Computed values

1. K₂Te₃ (dipotassium tritelluride) (Pnma, no. 62), ε_biax = +2.25% in the (001) plane: PET-OMat-S (machine-learned potential) volume 39.9 Å^3/atom; vs expt.: unstrained K2Te3 (Pnma): volume = 37.70 Å³/atom (diffraction)
2. Pb₂SnTiO₆ (P4/mmm, no. 123): mBJ calculated minimum vertical band gap 2.902 eV
3. InAlO₃ (R3c, no. 161): PBEsol volume 10.2 Å^3/atom
4. Ge3Si5 (P3m1): PBEsol ΔH_f 0.02 eV per atom